First-principles data

Within r²SCAN, silver replacing magnesium (AgMg) in half-Heusler MgCuSb (doped with 12.5% silver) is found to have a unit cell dimension a of 6.182 Å, a ⟨d$_{NN}$⟩ (dopant site, 4-fold coordination) of 2.680 Å and a relative change in mean atomic volume of -0.202 %. Within r²SCAN, neutral niobium on the gallium site (NbGa) in tetragonal Ga2 Mo1 Nb2 (P4/mbm) (periodic cell with 30 atoms) is found to have a density of states within about 0.4 eV of the Fermi energy of 0.478 states/eV per atom. Within r²SCAN, titanium replacing vanadium ($\mathrm{Ti_{V}}$) in scheelite-type YVO$_4$ (1/4 substitution) is found to have a unit cell dimension a of 5.061 Å, a cell length c of 11.16 Å, a ⟨d$_{NN}$⟩ (dopant site, 4-fold coordination) of 1.831 Å and a relative change in mean atomic volume of 0.940 %. The (100) surface of ZrSnO4 (I-4m2) (9.9 Å film) was studied in LDA, where its valence band maximum below the vacuum level equals 6.67 eV. Within GGA-PBEsol, a neutral Si vacancy (next to 2 C) in Ge3Si4C3 (Cm) (30-atom cell) (remark: doubtful: a label or description may not fit the structure that was computed) is found to have a density of states within about 0.4 eV of the Fermi energy of 0.159 states/eV per atom. monoclinic ordered Rb$_{0.25}$K$_{0.75}$GaH (Pm) was studied in LDA (remark: doubtful: it includes the strain energy of another functional's geometry), where its ΔH$_{mix}$ relative to KGaH (R$\bar{3}$m) and RbGaH (R$\bar{3}$m) equals 2.067 meV/atom. Within LDA+U, trigonal Mn1 O6 Sb2 (P$\bar{3}$1m) is found to have a net spin moment of 0.56 μ_B/atom. Experimentally, it has a saturation moment per atom of 0.5444 μB (powder, in a saturating field, 2.4 K, pulsed-field magnetisation up to 25 T). the (10$\bar{1}$0) trigonal Al1 Cu6 Y2 surface (P$\bar{3}$m1) (thickness t = 13.9 Å) was studied in GGA-PBEsol (remark: doubtful), where its density of states within about 0.2 eV of the Fermi energy equals 0.597 states/eV per atom. monoclinic Ag3 Cu2 Li1 P2 S8 (C2) was studied in sX-LDA, where its computed band-gap energy equals 2.51 eV. Within WC, monoclinic Ga1 Sr2 Te4 (P2$_1$/m) is found to have a density of states within about 0.4 eV of the Fermi energy of 0.097 states/eV per atom. Within HSE, sulfur replacing selenium (SSe) (site 1 of 2) in monoclinic Hg7 Se2 Te5 (Cm) (1/6 substitution) is found to have a computed occupied-unoccupied gap of 0.064 eV. Within r²SCAN, neutral selenium on the sulfur site (SeS) (site 3 of 3) in orthorhombic ordered PbS$_{0.875}$Se$_{0.125}$ (Cmmm) (32 atoms per supercell, pure elements as reference) (remark: doubtful: it includes the strain energy of another functional's geometry) is found to have a defect formation energy of 0.12 eV. Neutral indium on the arsenic site (InAs) in trigonal ordered In$_{0.5}$Al$_{0.5}$As$_{0.5}$Sb$_{0.5}$ (P3m1) (periodic cell with 36 atoms) was studied in optB88-vdW (remark: doubtful), where its total magnetic moment per cell equals 0.232 μB and its highest spin moment of any atom equals 0.056 μB. Within GGA-PBEsol, orthorhombic Al5 Ni3 Ru2 (Cmmm) is found to have a density of states within about 0.2 eV of the Fermi energy of 0.473 states/eV per atom. Within HSE12s, orthorhombic Al2 As3 In1 (Cmc2$_1$) is found to have a computed band-gap energy of 2.08 eV. The (100) surface of TaVSi (P4/nmm) (15.8 Å film) was studied in r2SCAN+SOC, where its computed band-gap energy equals 0.00 eV. The (110) surface of BaCaAu2 (Fm-3m) (10.7 Å film) was studied in r²SCAN, where its surface energy σ equals 0.40 J/m^2. Within r²SCAN, neutral molybdenum on the aluminum site (MoAl) (next to 4 Al, 2 Mo, 2 Nb and 4 Ni) in tetragonal Al4 Mo1 Nb1 Ni2 (P$\bar{4}$m2) (periodic cell with 32 atoms) is found to have a density of states within about 0.4 eV of the Fermi energy of 0.814 states/eV per atom. Within r2SCAN+rVV10, manganese replacing copper (MnCu) in tetragonal Cu1 Hf1 Pt6 (P4/mmm) (1/4 substitution) (remark: doubtful) is found to have a total magnetic moment per cell of 4.349 μB. Within HSE06+D3, a sheet of ZrS2 (R-3m) (1 layer) is found to have a conduction-band effective mass of 0.49 m₀. Within r2SCAN+rVV10, the (100) monoclinic Cu1 F6 Ni1 Sr1 surface (C2) (thickness t = 10.8 Å) is found to have a valence band maximum below the vacuum level of 6.58 eV. tetragonal ordered IrRhZnAl$_{0.5}$In$_{0.5}$ (P$\bar{4}$2m) was studied in MACE-MPA-0 (machine-learned potential), where its transverse elastic wave velocity in the polycrystal equals 2.529 km s⁻¹ and its elastic-constant Debye temperature T$_D$ equals 344.2 K. cubic Hf1 Mg2 O4 (Fd$\bar{3}$m) was studied in RS-DDH, where its computed max. energy gap near E$_F$ equals 7.087 eV and its computed occupied-unoccupied gap equals 7.087 eV. tetragonal Co1 Fe1 Ni1 Pd1 (P4mm) was studied in r²SCAN, where its density of states within about 0.4 eV of the Fermi energy equals 0.868 states/eV per atom, its spin polarisation in the vicinity of the Fermi level equals -67.86 % and its highest spin moment of any atom equals 3.023 μB.